DFT results

- TlAgBiCl6 in C2: r²SCAN+rVV10 density of states effective mass for electrons 6.4 m_e, effective density of states for electrons at T = 300 K 4.1e+20 cm⁻³, spacing of the two lowest conduction bands in the spin channel of the CBM 3.18 eV, mh* 2.2 m_e, hole density-of-states effective mass 3.4 m_e, valence-band effective DOS at 300 K 1.5e+20 cm⁻³
- AgBiO3 in C2/m: DFT-r2SCAN absorption cross section per particle volume (C_abs/V) for a small sphere immersed in water, 400 to 700 nm 14 μm²/μm³, absorption cross section per particle volume (C_abs/V) for a small sphere immersed in water, 700 to 1350 nm 5.2 μm²/μm³
- Ti4SnC2As in P-6m2: DFT-r2SCAN elastic stiffness constant C11 295 GPa, elastic stiffness constant C12 90.3 GPa, elastic stiffness constant C13 92.4 GPa, elastic stiffness constant C33 307 GPa, elastic stiffness constant C44 121 GPa
- Ba3In2TeO9 in Immm: DFT-r2SCAN barium 5p occupation number per atom 5.9, centroid of the occupied Ba 5p PDOS (E_VBM = 0) -10.83 eV, indium 5s occupation number per atom 0.5, centroid of the occupied In 5s PDOS (E_VBM = 0) -5.46 eV, indium 5p occupation number per atom 0.8, centroid of the occupied In 5p PDOS (E_VBM = 0) -3.86 eV
- Ag2CdSnSe2S2 in C2: r²SCAN+rVV10 elastic stiffness constant C46 -1.8 GPa
- W2Ru5Ir in I4/mmm: DFT-r2SCAN absorption cross section per particle volume (C_abs/V) for a small sphere immersed in water, 400 to 700 nm 7.2 μm²/μm³, absorption cross section per particle volume (C_abs/V) for a small sphere immersed in water, 700 to 1350 nm 2.6 μm²/μm³
- C22H14N4O4 in P-1: DFT-HSE06 calculated energy gap 2.0 eV
- ScNi2In in P63/mmc: DFT-r2SCAN colour parameter L* 73, CIELAB a* (+ red, − green) 1, CIE 1976 b* coordinate 1, CIELAB chroma 1
- Hf2WRu5B2 in P4/mbm: DFT-r2SCAN heat of formation -0.6 eV atom⁻¹
- CuZn2F6 in P4_2/mnm: DFT-r2SCAN magnetic moment per atom 0.0 Bohr magnetons per atom
- trititanium aluminide in P6_3/mmc: DFT-r2SCAN bulk modulus B 121 GPa; vs observed: bulk modulus 113 GPa
- Ag2GaAl4 in R-3m: DFT-r2SCAN worst-axis ρ0λ 11.2 ×10⁻¹⁶ Ω m²
- Ta2Ir2AlSb in I-42d: DFT-HSE06 calculated energy gap 1.2 eV
- Cd2ScNbO6 in P2_1/c: DFT-r2SCAN principal EFG component Vzz at the Nb site 3.20 ×10²¹ V/m², electric field gradient asymmetry η at the niobium nucleus 0.40, abs(CQ) for Nb 24.7 MHz, highest-frequency Nb NQR line 4.07 MHz
- SrLaMg2Ru in P4/mmm: DFT-r2SCAN plasma energy 4.35 eV, root-mean-square Fermi velocity 5.43 ×10⁵ m/s, interconnect figure of merit ρλ 14.9 ×10⁻¹⁶ Ω m², minimum plasma frequency 3.46 eV, largest intraband plasma frequency 5.72 eV, ρλ along the most favorable axis 8.73 ×10⁻¹⁶ Ω m²
- RbKNbBr6 in P-31c: r²SCAN+rVV10 site-projected magnetic moment of Nb 0.70 μB
- Y3NiSn2 in Pnma: DFT-r2SCAN heat of formation -0.8 eV atom⁻¹
- Ba2Sc2Bi2S in I4/mmm: r²SCAN+rVV10 barium 5p occupation number per atom 6.0, Ba 5p-band center vs. EF (occupied states) -14.59 eV, scandium 3d occupation number per atom 1.9, Sc 3d-band center vs. EF (occupied states) -2.59 eV, bismuth 6s occupation number per atom 1.8, Bi 6s-band center vs. EF (occupied states) -11.12 eV
- La8S11 in Cmcm: r²SCAN+rVV10 mean Bader basin volume V_Bader of La 21.7 Å^3, mean Bader basin volume V_Bader of S 30.5 Å^3
- ZnAl4O7 in C2/c: r²SCAN + SOC spin splitting of the valence band 0.00 meV, valence-band linear Rashba/Dresselhaus spin-splitting coefficient 0.00 eV Å, magnitude of the conduction-band spin splitting 0.00 meV, linear spin-splitting coefficient of the conduction band 0.00 eV Å
- Nb2V2CoNi in Amm2: DFT-r2SCAN maximum local spin magnetic moment μ_spin within a sphere 1.06 μB, min E(other magnetic orders) − min E(altermagnetic orders) -11 meV per magnetic atom
- Cd4GeS6 in Cc: DFT-r2SCAN Pugh's ratio B/G 2.13, longitudinal sound velocity vL 3.80 km/s, shear sound velocity 2.04 km/s, average elastic wave velocity vm 2.28 km/s, Debye temperature 236 K, κ_min 0.53 W/m·K
- CrPt9Ga2 in P4/mmm: DFT-r2SCAN logarithmic volume derivative of the magnetic moment 1.04, modulus of hydrostatic compression 238 GPa
- Hf6CoZn5 in Immm: DFT-r2SCAN magnetic moment per atom 0.0 Bohr magnetons per atom
- rhombohedral sodium hexafluoroarsenate: DFT-r2SCAN pressure derivative of the band gap 13.0 meV/GPa, calculated volume deformation potential of the band gap aV -0.14 eV, calculated hydrostatic deformation potential of the lowest direct gap (dE/d ln V) -0.88 eV, modulus of hydrostatic compression 10.7 GPa
- CsK2Cu3P2 in R-3m: r²SCAN+rVV10 cesium 5p occupation number per atom 6.0, centroid of the occupied Cs 5p PDOS (E_VBM = 0) -9.43 eV, potassium 3p occupation number per atom 6.0, centroid of the occupied K 3p PDOS (E_VBM = 0) -14.53 eV, copper 3d occupation number per atom 9.8, centroid of the occupied Cu 3d PDOS (E_VBM = 0) -2.14 eV
- Y6Ge3TeSe2 in C2/m: r²SCAN+rVV10 DOS at EF 0.12 per eV per atom
- Co2ZnB in C2/m: DFT-r2SCAN nearest-neighbour spacing d(B–B) 1.81 Å, first-neighbor distance r(Co–B) 1.99 Å, first-neighbor distance r(Zn–B) 2.44 Å
- MoSbO5 in P2_1/c: r²SCAN+U principal EFG component Vzz at the Mo site -17.4 ×10²¹ V/m², electric field gradient asymmetry η at the molybdenum nucleus 0.80, abs(CQ) for Mo 9.25 MHz, highest-frequency Mo NQR line 2.53 MHz, principal EFG component Vzz at the Sb site -9.48 ×10²¹ V/m², electric field gradient asymmetry η at the antimony nucleus 0.28
- YFe4Si6 in I-42m: DFT-r2SCAN average partial charge on yttrium by Bader partitioning 1.70 e, average partial charge on iron by Bader partitioning -0.62 e, average partial charge on silicon by Bader partitioning 0.13 e
- Ca2VWO6 in I4/m: r²SCAN+U maximum local spin magnetic moment μ_spin within a sphere 1.45 μB
- Ni8AlGe2 in C2/m: DFT-r2SCAN abs(CQ) for Ge 31.1 MHz, highest-frequency Ge NQR line 4.96 MHz